Formula; Symmetry; Case; Method; Remark; Result; experimental value
CoPd2Ni3; Amm2, no. 38; -3.6% equibiaxial strain in (001); PBE; -; net moment 0.72 μB per atom; -
Al3P2As; P3m1, no. 156; -; PBE0@PBE; -; calculated smallest direct gap 3.935 eV; -
Bi2WO6; Cmce, no. 64; +2% [001] uniaxial strain; HSE06@PBE; -; calculated band gap 1.83 eV; -
HfZrSi2O8; I-4m2; -; HSE06@PBE; -; calculated band gap 6.96 eV; -
Si2CGe; P3m1, no. 156; -; PBEsol; -; energy of formation 0.35 eV per atom; -
AuCu3-type YIn3; -; -; PET-MAD-S 1.6 (machine-learned potential); -; bulk modulus 53 GPa; -
ordered In0.5Ga0.5Se; R3m, no. 160; (0001) biaxial strain, ε∥ = -2.4%, ε⊥ = 0; r²SCAN+D3(BJ); -; calculated band gap 1.20 eV; -
MoRu2Al; Fm-3m, no. 225; at a pressure of 9 GPa; PBEsol; -; "density of states within about 0.2 eV of the Fermi level 0.837 states/eV per atom; mean Fermi velocity 2.669 10⁵ m/s"; -
Fe6CoNi5; P4/mmm, no. 123; -; PBEsol; -; "lattice constant a 3.504 Å; lattice constant c 10.53 Å; density 8.833 g/cm³; mean distance to the nearest neighbour 2.475 Å; shortest distance from Fe to its first shell of neighbours 2.471 Å; longest distance from Fe to its first shell of neighbours 2.485 Å"; -
FeNiB; Ima2; -; PBEsol; -; "density 8.043 g/cm³; mean distance to the nearest neighbour 2.112 Å; lattice constant a 4.186 Å; lattice constant b 4.987 Å; lattice constant c 4.958 Å; mean distance from the Ni site to its 15 nearest neighbours 2.454 Å"; -
PAsO4; Pnma, no. 62; -2.4% equibiaxial strain in (001); PBE+D3(BJ); doubtful; strain normal to the (001) plane 3.780 %; -
Ti2CoAuP2; Pmn2_1, no. 31; -; PW91; -; density of states within about 0.4 eV of the Fermi level 0.726 states/eV per atom; -
Cu3Co; P4/mmm, no. 123; -; PBE; -; volume 11.8 Å³ per atom; -
VPt2Se4Te2; P-3m1, no. 164; +1% equibiaxial strain in (0001); PBE+D3(BJ); -; net moment 0.16 μB per atom; -
Nb2CSi; Pmmn; at 8 GPa; r2SCAN; -; "lattice constant a 3.084 Å; lattice constant b 4.742 Å; lattice constant c 7.488 Å; density 6.851 g/cm³; mean distance to the nearest neighbour 2.227 Å; shortest distance from C to its first shell of neighbours 2.104 Å"; -
ordered Sc0.5In0.5N; Cm, no. 8; -; MS2; -; calculated band gap 1.45 eV; -
SbScS2Te; Imm2, no. 44; -; PBE; -; calculated smallest direct gap 0.716 eV; -
HfWO5; Pmma; at 10 GPa; PBEsol; doubtful: the gap is so narrow that the bands may be crossed or inverted; calculated band gap 0.05 eV; -
CsGaOSe; Pmm2; -; MACE-MPA-0 (machine-learned potential); -; energy of formation -1.15 eV per atom; -
rutile GeO2; P4_2/mnm, no. 136; +2% equibiaxial strain in (001); PBE; -; volume 10.0 Å³ per atom; unstrained GeO2 (P42/mnm): volume 9.26 Å³/atom (diffraction)
RuSi2; Fm-3m; -; PBEsol; -; density of states within about 0.2 eV of the Fermi level 0.740 states/eV per atom; -
Pb2TiHfO6; Amm2; -; PBEsol; -; hole mass (harmonic mean over directions) 0.540 m_e; -
TiSn3S7Se; P3m1, no. 156; -; rev-vdW-DF2; -; "density 4.333 g/cm³; mean distance to the nearest neighbour 2.566 Å; lattice constant a 3.642 Å; lattice constant c 23.59 Å; mean distance from the Ti site to its 6 nearest neighbours 2.481 Å"; -
YScGaN3; Imm2, no. 44; -; PBEsol; -; calculated smallest direct gap 1.550 eV; -
TiVO4; I-4m2, no. 119; -; revTPSS; -; net moment 0.17 μB per atom; -
InGaN2; P3m1; at 8 GPa; vdW-DF-C09; -; calculated smallest direct gap 0.414 eV; In0.5Ga0.5N (alloy, wurtzite, P63mc): band gap 1.75 eV (film, 295 K, optical absorption)
Si5C3Ge2; R3m; at 1.5 GPa; PBEsol; -; change in volume -1.604 %; -
PtPd2NiSi4; Pm, no. 6; -1.5% equibiaxial strain in (001); MACE-MPA-0 (machine-learned potential); -; volume 14.0 Å³ per atom; -
ordered Sn0.5Ge0.5; P2/c, no. 13; -; r2SCAN; -; "density of states within about 0.2 eV of the Fermi level 0.395 states/eV per atom; mean Fermi velocity 11.29 10⁵ m/s"; -
MnP-type NiSi; Pnma; -; PET-OMat-S (machine-learned potential); -; volume 12.1 Å³ per atom; volume 12.09 Å³/atom (diffraction)
PbGeSb2TeSe4; Cm; -; r2SCAN; doubtful: the gap is so narrow that the bands may be inverted; mean electron mass 0.08 electron masses; -
zinc-blende AlAs; F-43m, no. 216; -; PBE; -; calculated band gap 1.46 eV; band gap 2.16 eV (298 K)